crystal & space group & system & method & remark & result & lab value \\
\hline
IrCo2 & P-3m1 & under uniaxial strain of +2.4% in the [0001] direction & GGA-PBEsol & not the ground state & mean transverse strain ε_trans -0.403 % & - \\
ordered Hf0.25Zr0.75S2 & P-4m2 & 6 GPa & GGA-PBEsol & - & theoretical direct band gap 0.685 eV & - \\
TaNb4VN6 & P4/mmm & 5 GPa & GGA-PBEsol & - & lattice parameter along the a axis 3.054 Å; lattice parameter c 12.96 Å; density ρ 9.444 g/cm³; mean NN distance 2.115 Å; min. Nb–1NN distance 2.096 Å; longest Nb–neighbour distance in the first coordination sphere 2.259 Å & - \\
cubic perovskite BaZrO3 & - & (111) biaxial strain, ε∥ = +2%, ε⊥ = 0 & rigid-ion Morse (force field) & - & ΔE vs. the undeformed cell 14.48 meV per atom; mean biaxial stress (tension positive) 7.474 GPa & - \\
Li6MnCl8 & Fm-3m & - & GGA-PBE & doubtful & electron effective mass 5.09 m₀ & - \\
VO2 & Imma & ferromagnetically ordered & GGA-PBEsol & - & mean atomic volume 15.6 Å3/atom & VO2 (P21/c): volume 9.84 Å³/atom (diffraction) \\
ordered Mg0.5Zn0.5O & Cm & Cm-type order, 54% pairs of dissimilar atoms & MACE-MPA-0+D3(BJ) (machine-learned potential) & - & energy relative to the Pmn21 ordering -0.132 meV per atom & - \\
ordered Sc0.5In0.5N & P4/mmm & - & WC & doubtful & directionally averaged hole effective mass (harmonic mean) 0.521 m₀ & - \\
Zr3Ge2SiN8 & Pm & - & mBJ & doubtful & directionally averaged hole effective mass (harmonic mean) 1.788 m₀ & - \\
Sr2HfZrO6 & Pmm2 & - & GGA-PBEsol & - & electron effective mass 0.58 m₀ & - \\
CdS & P63mc & - & HSE06@PBE & - & theoretical direct band gap 1.924 eV & CdS (sphalerite, F-43m): band gap 2.4 eV \\
Hf3Si3N8 & R3 & - & PET-OMAD-S (machine-learned potential) & without LO-TO splitting & ω_max(Γ) 905 cm-1 & - \\
ordered HgS0.5Te0.5 & P-4m2 & under uniaxial strain of +0.5% in the [001] direction & r2SCAN+rVV10 & - & theoretical band gap Eg 0.00 eV & - \\
ordered In0.5Al0.5P & P-4m2 & under uniaxial strain of -2% in the [001] direction & GFN1-xTB (tight binding) & without LO-TO splitting & ω_max(Γ) 371 cm-1 & - \\
ordered Si0.5Ge0.25Sn0.25 & Pmm2 & under uniaxial strain of +2% in the [001] direction & PW91 & - & mean atomic volume 24.9 Å3/atom & - \\
ordered Ge1.5Si1.5N4 & Pm & ε_biax = +1.2% in the (100) plane & GGA-PBE & - & longest Si–neighbour distance in the first coordination sphere 1.801 Å; lattice strain Δd/d0 of the (100) planes -0.900 % & - \\
La3TiAl2O9 & Cmmm & ε_biax = +1.6% in the (001) plane & GGA-PBEsol & - & magnetization M 0.06 μB per atom & - \\
L10 NiCu & - & ε_biax = +4.5% in the (100) plane & r²SCAN & - & mean atomic volume 11.5 Å3/atom & - \\
Sr2Fe7F18 & P-1 & - & PBE+U & - & lattice parameter along the a axis 7.046 Å; lattice constant b 7.487 Å; lattice parameter c 7.784 Å & - \\
In3Al3P2Sb4 & P3m1 & - & MACE-MPA-0 (machine-learned potential) & - & mean atomic volume 29.5 Å3/atom & - \\
CoWP & Pnma & - & r²SCAN & - & mean atomic volume 12.0 Å3/atom & - \\
InGaSSe & P3m1 & - & PBE+D3(BJ) & - & formation enthalpy -0.57 eV/atom & - \\
rock salt InN & Fm-3m & - & LDA & doubtful: so small a gap may close between the k-points & theoretical band gap Eg 0.03 eV & InN (phase not stated): band gap 0.7 eV (298 K, low doping, approximate) \\
Cs3AuSe & P63/mmc & using the Cs3AuS cell parameters & GGA-PBEsol & - & directionally averaged hole effective mass (harmonic mean) 1.928 m₀ & - \\